DFT results

HSE06 predicts that Mg$_{2}$SiSe$_{4}$ (I-4, no. 82) has a calculated band gap of 3.24 eV.
r2SCAN gives Na$_{2}$CoFeO$_{6}$ (C2/m, no. 12) (remark: the magnetic order is undecided) a magnetization M of 0.50 μ_B/atom.
r2SCAN+rVV10 gives In$_{2}$HfGeTe$_{6}$ (P-3, no. 147) a density of 6.41 g/cm³, an energy relative to competing phases of 23 meV per atom and a cohesive energy per atom of 3.61 eV/atom.
r2SCAN+rVV10 gives MoMnSb$_{2}$ (P-3m1, no. 164) an average volume per atom of 22.5 Å³ per atom.
PBEsol+DMFT at 600 K with a fixed double counting, paramagnetic gives VF$_{4}$ (P2$_{1}$/c, no. 14) (double counting: fixed, bands: pbesol, kelvin: 600) a DMFT gap in the paramagnetic phase of 1.1 eV, a largest long-lived local moment along one axis in paramagnetic DMFT of 1.02 μB and a largest instantaneous local magnetic moment along one axis from DMFT of 1.49 μB.
r2SCAN predicts that CaMgPb (Pnma) has a magnetization M of 0.00 μ_B/atom.
r2SCAN+U gives pyrochlore Mn$_{2}$In$_{2}$O$_{7}$ a bulk modulus B of 219 GPa. Experiment gives it a bulk modulus of 240 GPa (powder, high-pressure X-ray diffraction).
B3LYP gives BaSrTi$_{2}$O$_{6}$ (P4/mmm, no. 123) a calculated min. direct gap of 3.76 eV, a calculated E$_{gap}$ with SO coupling of 3.53 eV, a density of 5.51 g/cm³ and an energy relative to competing phases of 18 meV per atom. In the lab, Ba0.5Sr0.5TiO3 (alloy, Pm-3m) shows an optical gap of 3.2 eV (film, spin-coated at 8000 rpm on Si(100), annealed 850 C, reflectance Tauc plot). In the lab, BaSrTi2O6 (alloy, Pm-3m) shows a smallest direct gap of 3.96 eV (film, optical transmittance).